First-principles data

rVV10 predicts that the Sn_Sc defect in Ge2Sc2Te5 (space group P-3m1) (substitution level 1/8) has an a-axis lattice constant of 4.248 Å, a cell length c of 17.27 Å, a mean distance between the dopant and its 6 nearest neighbours of 3.157 Å and an atomic volume change ΔΩ/Ω_0 of 0.838 %.
r2SCAN predicts that high-pressure rhombohedral KO3Cl has an a-axis lattice constant of 5.742 Å and a cell length c of 8.505 Å.
r2SCAN+D3(BJ) gives W2MoS4Se2 (space group Cm) an a-axis lattice constant of 15.66 Å, a b lattice parameter of 3.217 Å, a cell length c of 7.308 Å, a ρ_calc of 7.358 g/cm³, a mean NN distance of 2.426 Å and a β (conventional cell) of 113.2 deg.
PBEsol predicts that HfTaC2 (space group R-3m) has an a-axis lattice constant of 3.190 Å and a cell length c of 15.69 Å.
r2SCAN gives ScB2AlN4 (space group P3m1) an a-axis lattice constant of 2.936 Å, a cell length c of 9.705 Å, a ρ_calc of 3.428 g/cm³, a mean NN distance of 1.668 Å and a mean bond length at the B site for 4-fold coordination of 1.707 Å.
PBE+D3(BJ) predicts that V substituting for Ta in TaMoS4 (space group P-6m2) (1 in 4) has an a-axis lattice constant of 3.208 Å, a cell length c of 11.96 Å, a mean distance between the dopant and its 6 nearest neighbours of 2.382 Å and an atomic volume change ΔΩ/Ω_0 of -1.512 %.
PBE gives the Ta_Ti defect in FeB-type TiSi (x_Ta = 6.25%) an a-axis lattice constant of 6.528 Å, a b lattice parameter of 3.654 Å, a cell length c of 5.012 Å, a mean distance between the dopant and its 7 nearest neighbours of 2.653 Å and an atomic volume change ΔΩ/Ω_0 of 0.126 %.
PBEsol gives Sn4SeTe3 (space group C2/m) an a-axis lattice constant of 14.55 Å, a b lattice parameter of 4.391 Å, a cell length c of 7.578 Å and a β (conventional cell) of 99.88 deg.
PBE gives SiO2 (space group P1) an a-axis lattice constant of 4.962 Å, a b lattice parameter of 7.146 Å and a cell length c of 7.146 Å.
PBE gives Na3BN2 (space group P21/c) an a-axis lattice constant of 5.733 Å, a b lattice parameter of 7.999 Å and a cell length c of 7.913 Å. In experiments on Na3BN2 (P21/c), a = 5.724, b = 7.944, c = 7.893 Å (X-ray powder diffraction, on the paper's own axes).
PBEsol predicts that indium aluminum antimonide (In2AlSb3) (space group P3m1) has an a-axis lattice constant of 4.526 Å and a cell length c of 11.08 Å.
PBEsol gives the Ga_Sn defect in Rh2Sn intermetallic (space group Pnma) (substitution level 1/8) an a-axis lattice constant of 5.485 Å, a b lattice parameter of 4.179 Å, a cell length c of 7.986 Å, a mean distance between the dopant and its 10 nearest neighbours of 2.667 Å and an atomic volume change ΔΩ/Ω_0 of -1.520 %.
PBEsol gives the Ga_Ge defect in ordered Sn0.25Ge0.5Si0.25O2 (space group C2) (substitution level 1/4) an a-axis lattice constant of 6.835 Å, a b lattice parameter of 7.009 Å, a cell length c of 7.506 Å, a mean distance between the dopant and its 4 nearest neighbours of 1.838 Å and an atomic volume change ΔΩ/Ω_0 of -2.227 %.
PBEsol gives L21 Co2FeGe an a-axis lattice constant of 5.648 Å, a ρ_calc of 9.082 g/cm³, a mean NN distance of 2.446 Å and a shortest nearest-neighbor distance of 2.446 Å. In the lab, Co2FeGe (Fm-3m) shows a = 5.738 Å.
r2SCAN+D3(BJ) gives the Sb_Sn defect in ZrSnSSe3 (space group P3m1) (substitution level 1/4) an a-axis lattice constant of 3.776 Å, a cell length c of 12.30 Å, a mean distance between the dopant and its 6 nearest neighbours of 2.741 Å and an atomic volume change ΔΩ/Ω_0 of 0.360 %.
PBEsol predicts that B2 CsCl has an a-axis lattice constant of 4.071 Å. When it is measured, a = 4.11 Å (CsCl type, 298 K).
r2SCAN gives ordered Sr3Al0.5Ga0.5N3 (space group P-6) an a-axis lattice constant of 7.585 Å and a cell length c of 5.389 Å.
PBEsol predicts that SrWO4 (space group C2/c) has an a-axis lattice constant of 7.645 Å, a b lattice parameter of 11.82 Å and a cell length c of 5.406 Å.
PBE+D3(BJ) predicts that the N_O defect (3-fold site) in Au2ZnSiO4 (space group P-3m1) (x_N = 6.25%) has an a-axis lattice constant of 2.865 Å, a cell length c of 13.43 Å, a mean distance between the dopant and its 3 nearest neighbours of 1.853 Å and an atomic volume change ΔΩ/Ω_0 of -4.917 %.
r2SCAN gives Si3C (space group P-4m2) an a-axis lattice constant of 3.427 Å and a cell length c of 4.999 Å.
PBEsol gives AuCuSn8 intermetallic (space group C222) an a-axis lattice constant of 6.437 Å, a b lattice parameter of 11.61 Å and a cell length c of 6.452 Å.
PBEsol predicts that ordered Sn0.5Ge0.25Si0.25O2 (space group Imm2) has an a-axis lattice constant of 6.437 Å, a b lattice parameter of 6.469 Å, a cell length c of 5.999 Å, a ρ_calc of 6.196 g/cm³, a mean NN distance of 1.861 Å and a mean bond length at the Sn site for 6-fold coordination of 2.040 Å.
PBEsol predicts that the Cr_Ni defect in hexagonal perovskite RbNiCl3 (substitution level 1/6) has an a-axis lattice constant of 6.889 Å, a cell length c of 5.785 Å, a mean distance between the dopant and its 6 nearest neighbours of 2.329 Å and an atomic volume change ΔΩ/Ω_0 of -0.296 %.
PBE gives Pt (space group Fm-3m) an a-axis lattice constant of 3.968 Å, a ρ_calc of 20.75 g/cm³, a mean NN distance of 2.805 Å and a shortest nearest-neighbor distance of 2.805 Å. In the lab, Pt (Fm-3m) shows a = 3.92 Å (fcc) and a density of 21.46 g/cm³ (cubic close-packed).